* Mn2PrGe2 (space group I4/mmm, no. 139): DFT-HSE06 total magnetic moment per atom 1.96 μ_B/atom; vs experiment: saturation moment per atom = 0.78 μB (ThCr2Si2 type, powder, 4.2 K, at 20 kOe, Faraday method)
* Zr3Fe2Au, (101) film, about 9 Å thick (on the ordered crystal's own axes), with Mn for the outermost Fe: DFT-PBEsol total magnetic moment per atom 0.39 μ_B/atom
* NiCo2AgF8 (space group Cmmm, no. 65): r2SCAN+rVV10 (remark: not the ground state) total magnetic moment per atom 0.75 μ_B/atom
* MnBaPF(100) surface (space group P4/nmm, no. 129), 3.9 Å thick film: DFT-HSE06 total magnetic moment per atom 1.09 μ_B/atom
* Cu3Co(010) surface (space group C2/m, no. 12), 7.4 Å thick film: DFT-r2SCAN total magnetic moment per atom 0.47 μ_B/atom
* ScCoNiGe2 (space group I-4m2): DFT-PBEsol total magnetic moment per atom 0.17 μ_B/atom
* inverse Heusler GaFeMn2 (space group F-43m, no. 216): HISS total magnetic moment per atom 2.57 μ_B/atom; vs experiment: GaFeMn2 (tetragonal Heusler (D0_22-type), I4/mmm): saturation moment per atom = 0.1775 μB (5 K, magnetometry)
* Fe3Co2Pd (space group P4/mmm), (110) surface, 7.7 Å film: r2SCAN+rVV10 total magnetic moment per atom 2.19 μ_B/atom